Calculated properties

Crystal  Space group  Method  Lattice constant a [Å]  Lattice constant b [Å]  Lattice constant c [Å]  expt.
La$_{2}$ZrS$_{5}$  Pnma  vdW-DF2  12.025  8.331  7.677  a = 11.478, b = 8.201, c = 7.38 Å (100 K, diffraction, on the paper's own axes)